| crystal | symmetry | system | measured | method | remark | result |
|---|---|---|---|---|---|---|
| Cu6FeGeS8 | F-43m | (001) in-plane biaxial strain of -1.6% | - | GGA-PBEsol | - | mass density 4.621 g/cc; avg. NN distance r_NN 2.220 angstrom; shortest Fe–neighbor distance in the first coordination shell 2.171 angstrom; largest Fe–ligand distance in the first coordination shell 2.171 angstrom; ε_⊥ (normal to the (001) plane) 2.292 % |
| W3Co3GeSi2 | P-62m | - | - | SevenNet-0 (machine-learned potential) | - | elastic stiffness coefficient c44 53.76 GPa; Poisson's ratio (Hill) 0.406; polycrystalline longitudinal sound velocity 4.951 km/s; aggregate shear-wave velocity V_S 1.971 km/s; Θ_D (elastic) 282.3 K |
| Si5C4Ge | R3m | at 5 GPa | - | PET-OMAD-S (machine-learned potential) | - | volume per atom 12 A^3/atom |
| Hf2Zr3TiN6 | Cm | (001) in-plane biaxial strain of +0.5% | - | GGA-PBEsol | - | calculated energy gap 0.0 eV |
| WSSe | - | sheet | - | GGA-PBE | - | avg. NN distance r_NN 2.460 angstrom; thickness between the outermost atoms 3.393 angstrom; a-axis lattice constant 3.252 angstrom; b-axis length 5.624 angstrom; mean distance d_avg of the 6 nearest atoms from the W site 2.484 angstrom |
| Tl2InSbS4 | P-42c | - | - | r2SCAN meta-GGA | doubtful: it includes the strain energy of another functional's geometry | relative energy vs. I-42m ordering 0.037 meV atom⁻¹ |
| chalcopyrite silver gallium sulfide | I-42d | (001) in-plane biaxial strain of +2% | unstrained AgGaS2 (I-42d): band gap = 2.62 eV (298 K) | HSE06@PBE | - | calculated energy gap 2.0 eV |
| TiMoN2 | P-6m2 | (0001) in-plane biaxial strain of -1.5% | - | TPSS | - | calculated energy gap 0.0 eV |
| Pd5Al3 | Pbam | - | a = 5.35, b = 10.41, c = 4.03 Å (diffraction, on the paper's own axes), density = 9.073 g/cm³ (X-ray) | GGA-PBEsol | - | a-axis lattice constant 5.358 angstrom; b-axis length 10.50 angstrom; c 4.015 angstrom; mass density 9.016 g/cc; avg. NN distance r_NN 2.546 angstrom; shortest Pd–neighbor distance in the first coordination shell 2.506 angstrom |
| LiSbTe2 | R-3m | - | - | HSE06@PBE | - | calculated energy gap 1.1 eV |
| BaBiSe2Br | I4mm | - | - | GGA-PBE | - | density of electronic states g(E) within roughly 0.2 eV on either side of the Fermi level 0.255 states/eV per atom |
| BaSr2Ru3O9 | P4/mmm | - | - | GGA-PBEsol | - | density of electronic states g(E) within roughly 0.4 eV on either side of the Fermi level 0.586 states/eV per atom; DOS spin polarization near E_F 0.06 %; maximum local spin moment 1.243 μB |
| Pb2HfZrO6 | P4/mmm | P = 4 GPa | - | mBJ | - | calculated energy gap 3.6 eV |
| Nb2Mo2Se5S | Pm | +1.6% biaxial strain in the (001) plane | - | GGA-PBE | - | largest Se–ligand distance in the first coordination shell 3.156 angstrom; ε_⊥ (normal to the (001) plane) -0.565 % |
| HfTi2V2N5 | R-3m | - | - | GGA-PBEsol | - | volume per atom 9 A^3/atom |
| InGaS2 | R3m | +2% biaxial strain in the (0001) plane | - | r2SCAN+D4 | - | hole effective mass (harmonic mean over directions) 0.313 m₀ |